Computed values

Calculations on CaZn2BiSb (Pmmm) with PBEsol (remark: without LO-TO splitting) yield a highest-frequency Γ mode without LO–TO splitting of 269 1/cm.
With PBEsol, we obtain for wurtzite HgTe (P63mc) a V/N of 34.8 Å^3/atom. Measurements on HgTe (F-43m) find a volume of 33.85 Å³/atom (diffraction).